First-principles data

- zinc-blende SiGe (F-43m), at 2 GPa: GW (G₀W₀@PBEsol) calculated smallest direct gap 2.759 eV
- CrNbS₄ (Cmmm, No. 65): DFT (PBEsol) lattice constant a 8.030 Å, b-axis length 8.150 Å, unit-cell edge length c 3.357 Å, calculated density 4.129 g/cc, avg. NN distance r_NN 2.328 Å, minimum distance from Cr to its nearest neighbors 2.286 Å
- A-lanthanum oxide, +2.25% biaxial strain in (0001), no Poisson relaxation: DFT (PBEsol) static dielectric constant ε_0 35.6; vs measured: unstrained La2O3 (hexagonal, P-3m1): static permittivity 30
- CuSnO₂ (P4mm, No. 99): r²SCAN+D3(BJ) (remark: doubtful: it relaxed to a cell whose proportions differ from the given one's by over 8%) N(E) within ~0.2 eV of E_F 0.240 states/eV per atom, mean Fermi velocity ⟨v_F⟩ 5.086 10⁵ m/s
- IrCo₃Si₄ (R3, No. 146): DFT-LDA (remark: doubtful: it includes the strain energy of another functional's geometry) heat of formation -0.73 eV per atom
- InAlPSb (R3m, No. 160), uniaxial strain ε = +1% along [112̄0]: DFT (PBE) lattice constant a 4.315 Å, unit-cell edge length c 20.96 Å, calculated density 4.311 g/cc, avg. NN distance r_NN 2.510 Å, minimum distance from In to its nearest neighbors 2.624 Å, longest In bond length in the first coordination shell 2.859 Å
- W₃MoSe₈ (Imm2, No. 44): TPSS calculated band gap 0.81 eV
- bcc Fe (Im-3m): DFT (r2SCAN) bulk modulus B_0 168 GPa; vs measured: bulk modulus 173 GPa (single crystal, from single-crystal elastic constants)
- HfZrGe2O8 (I-4), -4.5% biaxial strain in the (001) plane, other dimensions held: DFT (PBE) average in-plane stress (tensile positive) -30.87 GPa
- FeCoO₄, ultrathin sheet, +3% in-plane biaxial strain: DFT (PBEsol) net magnetic moment μ 0.50 μB per atom
- δ3-molybdenum mononitride, uniaxial [0001] strain of +3.6%, laterally clamped: DFT (PBEsol) calculated band gap 0.00 eV; vs measured: unstrained MoN (P63mc): band gap 0 eV (a metal, no gap)
- Mg₂ZnO₃ (P3̄m1, No. 164), -1% (0001) biaxial strain: DFT (PBEsol) atomic volume 11.0 Å3/atom
- monoclinic hafnium oxide, -4.5% (010) biaxial strain: DFT (PBE) longest O bond length in the first coordination shell 2.229 Å, strain perpendicular to the (010) plane 3.317 %
- Al₂B₂N₃P (P3m1, No. 156): PET-OMat-S (machine-learned potential) (remark: without LO-TO splitting) highest optical phonon frequency at Γ 1068 cm^-1
- Ga₂PAs (Pmn2₁, No. 31), -2% (001) biaxial strain: GW (G₀W₀@PBE) calculated smallest direct gap 1.902 eV; vs measured: GaP0.5As0.5 (alloy, F-43m): smallest direct gap 2.04 eV (polycrystal, 1e+17 carriers per cm³, 300 K, electroreflectance)
- Al2Pt (Fm-3m), on the lattice of Al2Cu: DFT (PBEsol) avg. NN distance r_NN 2.485 Å, mean distance between the platinum site and the 8 closest atoms 2.485 Å
- SnGeSi₄O₁₂ (C2, No. 5): rigid-ion Morse (force field) atomic volume 14.3 Å3/atom
- ZrMoS₄ (P6̄m2, No. 187), +3% (0001) biaxial strain: rev-vdW-DF2 (remark: doubtful) N(E) within ~0.2 eV of E_F 0.201 states/eV per atom
- GaB₃N₂As₂ (Pmm2, No. 25): rVV10 heat of formation 0.14 eV per atom
- AgSbI₄ (P3m1, No. 156): PBE+D3(BJ) bulk modulus B_0 30 GPa
- B₂NP (R3m, No. 160): DFT-LDA minimum optical phonon frequency ω_min at the Γ point (imaginary modes negative) 293.5 cm^-1
- GaAsP₂Se₆ (P2₁, No. 4): PET-OMat-S (machine-learned potential) bulk modulus B_0 9 GPa
- PbFe₂SnO₆ (R3, No. 146): DFT (PBE) stiffness matrix element C13 65.61 GPa, stiffness matrix element C33 160.9 GPa, stiffness matrix element C44 34.19 GPa, maximum spin magnetic moment on a single atom 3.748 μB, Poisson's ratio (Hill) 0.332, longitudinal sound speed in the polycrystalline material 4.947 km s⁻¹
- CoAu₄ (P1̄, No. 2): DFT (PBEsol) atomic volume 15.9 Å3/atom
- Ge3Si3P8 (C2): DFT (PBEsol) N(E) within ~0.4 eV of E_F 0.265 states/eV per atom
- Li₃Ag (Fm3̄m, No. 225), +0.8% (001) biaxial strain: PBE+D3(BJ) N(E) within ~0.2 eV of E_F 0.367 states/eV per atom, mean Fermi velocity ⟨v_F⟩ 7.501 10⁵ m/s, E_strain 0.116 meV atom⁻¹, average in-plane stress (tensile positive) 0.095 GPa
- CdZnO2 (P3m1), +1.5% uniaxial strain along [0001], other dimensions held: DFT (PBEsol) E_strain 1.734 meV atom⁻¹, uniaxial stress (tension positive) 2.936 GPa
- WMoO6 (I4/mmm), at 2.5 GPa: DFT-LDA atomic volume 13.3 Å3/atom
- Ta₃Nb₂VN₆ (P6̄, No. 174): DFT (PBE) atomic volume 11.2 Å3/atom
- TiMoSi₂ (Pmn2₁, No. 31): PET-MAD-S 1.6 (machine-learned potential) (remark: doubtful: it relaxed to a cell whose proportions differ from the given one's by over 8%) atomic volume 14.3 Å3/atom
- In₂BP₃ (P3m1, No. 156): MACE-MPA-0 (machine-learned potential) G_VRH 20.16 GPa, Hill Young's modulus E_H 55.28 GPa, stiffness matrix element C11 88.38 GPa, stiffness matrix element C12 60.43 GPa, stiffness matrix element C13 50.78 GPa, stiffness matrix element C33 156.8 GPa
- LaYSc₂O₆ (R32, No. 155): hybrid DFT (HSE06) calculated band gap 5.61 eV